Computed values

1. TiZrSeTe3 (P3m1): r2SCAN+rVV10 lattice constant a 3.786 Å, lattice constant c 13.71 Å, density 5.863 g/cm³, mean distance to the nearest neighbour 2.784 Å
2. hexagonal bismuth selenide bromide (P6$_3$mc), +0.75% equibiaxial strain in (0001): DFT (LDA) (remark: without LO-TO splitting) highest zone-center phonon 192 cm⁻¹; vs measured: BiSeBr (Pnma): highest zone-centre phonon 180 cm⁻¹ (film, Raman)